Simulation summary

compound & symmetry & method & rigidity modulus [GPa] & E [GPa] & observed \\
\hline
Ba2 O9 Re2 & Pnma & r2SCAN meta-GGA & 16 & 40 & - \\
Dy9H11S8 & R-3m & r2SCAN+rVV10 & 70 & 169 & - \\
Heusler Fe2TiGe & - & GGA-PBEsol & 139 & 349 & - \\
Cr1 Fe3 Si4 & R3 & r2SCAN meta-GGA & 134 & 326 & - \\
Au5 Gd3 O12 & P-1 & r2SCAN meta-GGA & 53 & 139 & - \\
Fe6 Sb5 Ta4 Ti1 & I-4 & r2SCAN meta-GGA & 91 & 234 & - \\
Bi3 O13 Pb1 Si3 Y1 & P6_3 & r2SCAN meta-GGA & 49 & 122 & - \\
C2 Hf1 Ta1 & R-3m & r2SCAN meta-GGA & 220 & 528 & C2 Hf1 Ta1 (alloy, Fm-3m): Young's modulus 549 GPa (95.7% dense) \\
Ir1 N1 Tc2 & P-6m2 & r2SCAN meta-GGA & 168 & 437 & - \\
Al1 O6 Sb1 Sr2 & Fm-3m & r2SCAN meta-GGA & 118 & 290 & - \\
Hf2 Mg1 Pd2 Rh1 Sb3 & P3m1 & r2SCAN meta-GGA & 53 & 139 & - \\
Li4Al2Ti5Nb4O25 & P1 & r2SCAN meta-GGA & 71 & 186 & - \\
La2Ni2I & C2 & r2SCAN meta-GGA & 13 & 36 & - \\
C5 Ti2 V3 & R-3m & r2SCAN meta-GGA & 220 & 530 & - \\
Be1 O4 Se1 & I-4 & r2SCAN meta-GGA & 29 & 68 & - \\
Ga2 N4 Sr1 Ti1 & P3_121 & r2SCAN meta-GGA & 81 & 207 & - \\